First-principles data

formula; space group; case; functional; remark; result; observed
ZrTi₂NbSi₈; Amm2; -; PET-OMAD-S (machine-learned potential); -; "G_Hill 94.18 GPa; isotropic Young's modulus in the Voigt–Reuss–Hill (VRH) scheme 229.8 GPa"; -
WCo7; Pmm2; on the lattice of FeCo7; GGA-PBE; -; theoretical E_gap 0.00 eV; -
Sn₆S; P-31c; -; GFN1-xTB (tight binding); -; average volume per atom 20.0 Å^3/atom; -
Rh2O3(II)-type gallium sesquioxide; -; -; PET-OMat-S+D3(BJ) (machine-learned potential); -; average volume per atom 9.7 Å^3/atom; Ga2O3 (C2/m): volume = 10.44 Å³/atom (273 K, diffraction)
K₂MnSi₂O₆; C222₁; -; PBE+U; -; average volume per atom 15.6 Å^3/atom; -
Cd₄Te₃S; Cm; -; r²SCAN; -; average electron effective mass 0.11 m0; -
beta-antimony dioxide; C2/c; -3% uniaxial strain along [100]; AM05; -; theoretical E_gap 2.30 eV; unstrained SbO2 (Pna21): band gap = 3.26 eV (powder, UV-vis absorption at room temperature)
ZrSi₆C₅Ge₂; R3m; -; r²SCAN; -; density of states within about 0.4 eV of the Fermi energy 0.215 states/eV per atom; -
lithium tellurate (Li₂TeO₄); Cmcm; -; revPBE; doubtful; directionally averaged hole effective mass (harmonic mean) 2.521 m0; -
ScYAlN3; Imm2; -; r2SCAN+rVV10; doubtful; average electron effective mass 0.32 m0; -
L10 PtPd; -; -0.5% biaxial strain in the (001) plane; MACE-MPA-0 (machine-learned potential); -; "strain energy per atom 0.491 meV atom⁻¹; direction-averaged in-plane stress σ_ip (positive for tension) -1.028 GPa"; -
Na3BS3; C2/c; -; GGA-PBEsol; -; average volume per atom 20.3 Å^3/atom; volume = 20.90 Å³/atom (diffraction)
In₅NP₃As; Cc; Cc order with 47% unlike pairs; GGA-PBE; -; "mass per unit volume 5.106 g/cm3; mean nearest-neighbour distance 2.437 angstrom; unit cell dimension a 7.088 angstrom; lattice parameter b 20.73 angstrom; cell length c 7.087 angstrom; β (conventional cell) 109.2 °"; -
divanadium nitride (V₂N); P4₂/mnm; -; GGA-PBE; -; "mass per unit volume 5.972 g/cm3; mean nearest-neighbour distance 1.965 angstrom; unit cell dimension a 4.736 angstrom; cell length c 2.873 angstrom; average distance from the V site to its 3 nearest neighbors 1.985 angstrom"; V2N (hexagonal, P-31m): density = 5.99 g/cm³ (theoretical density)
TaW; Cmmm; -1.2% biaxial strain in the (001) plane; GGA-PBEsol; -; softest optical mode frequency at q = 0 (negative if unstable) 135.2 1/cm; -
Pb₄SeTe₃; R-3m; +3% uniaxial strain along [11-20]; HSE; -; theoretical lowest direct band-gap energy E_dir 1.126 eV; -